Simulation summary

Crystal; Symmetry; Case; Theory; Result; experiment
HgTl2O2; C2/m, monoclinic; -; r2SCAN+rVV10; energy of formation -0.64 eV/atom; -
Fe4BP; Pmc21, orthorhombic; -; DFT-r2SCAN; "density 7.19 g/cm³; cohesive energy 4.92 eV/atom; states at Fermi level 0.495 per eV per atom"; -
SiO2; I-42d, tetragonal; -; DFT-r2SCAN; "density 2.99 g/cm³; energy above competing phases 94 meV/atom; cohesive energy 6.38 eV/atom"; "SiO2 (phase not stated): cohesive energy 1857 kJ/mol (atomisation enthalpy); SiO2 (α tridymite, C2/c): density 2270 kg/m³"
SbO2F; C2/m, monoclinic; -; r2SCAN+rVV10; "shear modulus 38 GPa; Young's modulus 92 GPa"; -
Fe3LiAs2; P4mm, tetragonal; -; DFT-PBE; energy of formation -0.23 eV/atom; -
GaFe3Te2; P63/mmc, hexagonal; -; DFT-PBE; "largest atomic moment 2.33 μB; magnetisation 0.56 T; size of the spin polarisation at Fermi level 46 %; lead of parallel spins over the best other order 1 meV per magnetic atom"; ordered moment 1.68 μB (hexagonal layered van der Waals, for Fe, 3 K, vibrating sample magnetometry), saturation moment per atom 0.8403 μB (single crystal, 3 K, vibrating sample magnetometry)
V3Li5O8; F222, orthorhombic; -; DFT-r2SCAN; volume 8.4 Å³/atom; -
LiScMgPt; F-43m; -; isotropic Eliashberg theory in PBEsol; superconducting temperature by isotropic Eliashberg theory 0.6 K; -
Bi2Sn3I6; R-3m; -; r2SCAN+rVV10; volume 39.9 Å³/atom; -
VTi2B4C; P63/mmc, hexagonal; -; DFT-r2SCAN; bulk modulus 269 GPa; -
RbCo3O6; C2/m; -; r2SCAN+U; energy of formation -1.23 eV/atom; -
Pa2CaAs4; Cc, monoclinic; NM calculation; DFT-r2SCAN; theoretical band gap 0.20 eV; -
CoFeP; Pnma, orthorhombic; -; r2SCAN with spin-orbit coupling in second variation; orbital moment of the most magnetic atom in r2SCAN 0.036 μB; -
In9Ir2Ca; P6/mmm, hexagonal; -; DFT-r2SCAN; energy of formation -0.29 eV/atom; -
GaLiF4; P3, trigonal; -; DFT-r2SCAN; "density 4.09 g/cm³; energy above competing phases 44 meV/atom; cohesive energy 4.29 eV/atom"; -
Pd3NaSiP; Imm2, orthorhombic; -; DFT-r2SCAN; net moment 0.00 μB/atom; -